| formula | symmetry | system | theory | remark | result | observed |
|---|---|---|---|---|---|---|
| In2AlP2Sb | Imm2 | - | GGA-PBEsol | - | volume 26.4 Å³ per atom | - |
| hexagonal boron nitride | P-6m2 | +1% biaxial strain in the (0001) plane | GFN1-xTB (tight binding) | doubtful | hole mass (harmonic mean over directions) 1.897 m_e | - |
| β-silicon nitride | - | - | HSE06@PBE | - | computed smallest direct gap 5.970 eV | Si3N4 (cubic spinel, Fd-3m): band gap 4.8 eV (powder, soft X-ray absorption and emission spectroscopy) |
| tetragonal ErNi9Al2 | P4/mmm | - | GGA-PBE | - | volume 12.1 Å³ per atom | - |
| CdS | P63/mmc | - | revPBE+D3(BJ) | doubtful: it includes the strain energy of another functional's geometry | energy relative to the P63mc structure 49.50 meV/atom | - |
| orthorhombic Cr4OS3Br4 | Pmm2 | - | HSE06 hybrid DFT | - | net moment 1.00 μB per atom | - |
| tetragonal Ba2FeMoSe6 | I4/m | - | DFT-LDA | doubtful: it includes the strain energy of another functional's geometry | energy of formation -0.90 eV per atom | - |
| Fe3Co5 | Pmm2 | -1.5% uniaxial strain along [001] | GGA-PBE | - | net moment 2.09 μB per atom | - |
| Cu2InGaO4 | P2/m | - | GGA-PBEsol | - | computed band gap 0.55 eV | - |
| orthorhombic In3N2As | Imm2 | - | GGA-PBEsol | - | longest distance from As to its first shell of neighbours 2.615 Å | - |
| trigonal CuZnS2 | P3m1 | +1% biaxial strain in the (0001) plane | GGA-PBEsol | - | lattice constant a 3.705 Å; lattice constant c 6.129 Å; density 4.401 g/cm³; mean distance to the nearest neighbour 2.268 Å; shortest distance from Zn to its first shell of neighbours 2.298 Å; longest distance from Zn to its first shell of neighbours 2.313 Å | - |
| D022 VPd3 | I4/mmm | +1.2% biaxial strain in the (001) plane | MEAM (force field) | - | energy relative to the unstrained cell 1.531 meV/atom; mean in-plane stress, positive in tension 1.452 GPa | - |
| rhombohedral TlFeO3 | R-3c | spins ferromagnetic | rVV10 | doubtful: it includes the strain energy of another functional's geometry | energy of formation -1.08 eV per atom | - |
| tetragonal CdSn3O4 | P4mm | - | DFT-LDA | - | energy of formation -1.25 eV per atom | - |
| rhombohedral Li3Zr2Ir3B | R3m | -2.25% uniaxial strain along [0001], other dimensions held | revPBE | - | computed band gap 0.00 eV | - |
| cubic SrTiO3 | Pm-3m | +2% uniaxial strain along [001], other dimensions held | rigid-ion Morse (force field) | - | lowest optical phonon at the zone centre (negative if imaginary) 159.7 cm⁻¹ | - |